DFT results

(101)-oriented tetragonal iron germanide Fe2Ge surface [I4/mmm, #139], film thickness 11.3 Å
functional: HISS
remark: doubtful
work function: 3.6 eV

orthorhombic Sr2PtZn intermetallic [Amm2, #38], Ga on the Zn site, 1 in every 6 substituted
functional: DFT (PBEsol)
ΔE_sub: -0.4 eV

tetragonal PtCaSiGe2 [I4mm, #107], Sc on the Ca site, 1 in every 5 substituted
functional: r2SCAN meta-GGA
ΔE_sub: 0.8 eV

trigonal calcium manganese arsenide CaMn2As2 [P-3m1, #164], Te on the As site, 1 in every 12 substituted
functional: r2SCAN meta-GGA
remark: doubtful
highest spin moment of any atom: 4.243 μB

Mg2ScTi3S8 [R-3m], N substituting for S (next to 1 Mg and 3 Ti), 1 in 16
functional: r2SCAN meta-GGA
remark: doubtful: the average over energy may be far from the value at the Fermi level itself, and can even change the other way
DOS near E_F (about ±0.4 eV): 0.596 states/eV per atom

GeSi5 [R32], (0001) surface, 12.7 Å film, hydrogen-capped
functional: r2SCAN meta-GGA
computed minimum direct energy gap: 1.451 eV

Mg2Zn3Se5 [I-4m2]
functional: r2SCAN meta-GGA
formation energy from the elements: -1.1 eV per atom

trigonal VSiGe [P3_112, #151]
functional: PBEsol+DMFT
maximum long-time d-shell magnetic moment in the paramagnetic phase: 0.260 μB
maximum short-time (τ = 0) d-shell moment: 1.865 μB
quasiparticle mass enhancement factor m*/m_b: 1.256

CoPt intermetallic, thin film exposing the (001) face, ~7 Å thick
functional: optPBE-vdW
DOS near E_F (about ±0.2 eV): 1.218 states/eV per atom
spin polarization around the Fermi energy: -56.26 %
highest spin moment of any atom: 1.834 μB

monoclinic InSbS3 [C2/m, #12]
functional: HSE06+D3
unit cell dimension a: 19.20 Å
lattice parameter b: 3.975 Å
lattice parameter c: 6.443 Å
ρ_calc: 4.505 g cm⁻³
mean nearest-neighbour (NN) spacing: 2.519 Å
β angle of the conventional unit cell: 93.75 degrees

(11-20)-oriented rhombohedral indium tin antimonide InSnSb surface [R3m, #160], film thickness 6.3 Å
functional: HSE06 hybrid DFT
DOS near E_F (about ±0.2 eV): 0.123 states/eV per atom

rhombohedral sodium iridium lead oxide NaIrPb2O6 [R3, #146], neutral antisite Pb on the Na sublattice, cell size N_atoms = 40
functional: r2SCAN meta-GGA
average nearest-neighbor outward relaxation at the defect site: 0.038 Å
max. displacement of host atoms: 0.221 Å

Al2O3 [P63/mmc], (10-10) surface, 7.8 Å film
functional: DFT (PBEsol)
electron affinity (EA): 3.5 eV
experiment: Al2O3 (phase not stated): electron affinity 1 eV

tetragonal LuGe2TaO8 [I-4, #82], neutral vacant Ge site (site 1 of 2), cell size N_atoms = 24
functional: r2SCAN meta-GGA
net spin magnetization integrated over the cell: 4 μB
highest spin moment of any atom: 0.752 μB

tetragonal Ba2SrAg2 intermetallic [P4/mbm, #127], neutral vacant Ag site, 30-atom simulation cell, with respect to the elemental phases
functional: rev-vdW-DF2
remark: doubtful: it includes the strain energy of another functional's geometry
formation energy: 0.9 eV

tetragonal VPd5Au2 intermetallic [I4/mmm, #139]
functional: PBEsol+DMFT
maximum long-time d-shell magnetic moment in the paramagnetic phase: 1.271 μB
maximum short-time (τ = 0) d-shell moment: 2.210 μB
quasiparticle mass enhancement factor m*/m_b: 1.831

monoclinic Al2GaP2Sb [Cm, #8]
functional: HSE06 hybrid DFT
unit cell dimension a: 13.34 Å
lattice parameter b: 4.023 Å
lattice parameter c: 5.695 Å
ρ_calc: 3.690 g cm⁻³
mean nearest-neighbour (NN) spacing: 2.414 Å
β angle of the conventional unit cell: 115.2 degrees

(010)-oriented monoclinic Ca4PBr5 surface [C2/m, #12], film thickness 8.3 Å
functional: DFT (PBEsol)
surface energy γ: 0.5 J/m²

monoclinic Ca3La3Pd4 intermetallic [C2, #5]
functional: SOGGA
DOS near E_F (about ±0.4 eV): 0.756 states/eV per atom

orthorhombic zirconium titanium nitride ZrTi2N [Cmmm, #65], neutral Zr self-interstitial, cell size N_atoms = 36
functional: r2SCAN meta-GGA
DOS near E_F (about ±0.4 eV): 0.562 states/eV per atom

orthorhombic cesium lead trichloride [Pnma, #62], neutral vacant Cl site (site 2 of 2), 40-atom simulation cell, with respect to the elemental phases
functional: AM05
remark: doubtful: it includes the strain energy of another functional's geometry
formation energy: 3.1 eV

In5Al2NP6 [P1], Si substituting for P (site 3 of 6), 1 in 12
functional: BEEF-vdW
computed largest energy gap near the Fermi level: 0.359 eV
computed electronic gap between occupied and empty levels: 0.000 eV

(11-20)-oriented trigonal uranium copper arsenide UCu2As2 surface [P-3m1, #164], film thickness 8.0 Å
functional: DFT (PBEsol)
surface energy γ: 1.2 J/m²

monoclinic zirconium titanium tantalum nitride ZrTi2TaN4 [P2/m, #10], Pb on the Zr site, 1 in every 4 substituted
functional: r2SCAN meta-GGA
ΔE_sub: 8.0 eV

WAl5 [P6322], Pd substituting for Al (site 3 of 3), 1 in 30
functional: r2SCAN meta-GGA
remark: doubtful: the average over energy may be far from the value at the Fermi level itself, and can even change the other way
DOS near E_F (about ±0.4 eV): 0.229 states/eV per atom

tetragonal lead titanium oxide [P4mm, #99]
functional: DFT-LDA
atomic volume: 12 Å³ per atom
experiment: volume 12.63 Å³/atom (diffraction)

tetragonal MgTi4Rh5 intermetallic [P4/mmm, #123], (110) face, film thickness 6.6 Å
functional: PET-OMat-S (machine-learned potential)
surface energy γ: 1.6 J/m²

FeCoPd2 [I4/mmm], (100) surface, 7.5 Å film
functional: DFT (PBEsol)
remark: doubtful: the result may have an error that comes from the set-up or the analysis
highest spin moment of any atom: 3.173 μB

(10-10)-oriented hexagonal NaGeSb surface [P6_3mc, #186], film thickness 7.0 Å
functional: HSE06 hybrid DFT
electron affinity (EA): 3.2 eV

(100)-oriented tetragonal gadolinium manganese silicide GdMn2Si2 surface [I4/mmm, #139], film thickness 7.7 Å
functional: r2SCAN meta-GGA
net magnetization: 2.9 Bohr magnetons per atom

hexagonal lanthanum(III) bromide [P6_3/m, #176], O on the Br site, 16.7% O doping
functional: N12
net spin magnetization integrated over the cell: 1 μB
highest spin moment of any atom: 0.384 μB

Ga3P2As [P3m1], Si substituting for Ga (site 4 of 6), 1 in 18
functional: r2SCAN meta-GGA
unit cell dimension a: 3.895 Å
lattice parameter c: 19.21 Å
⟨d_NN⟩ (dopant site, 4-fold coordination): 2.317 Å
change in cell volume per atom: -0.125 %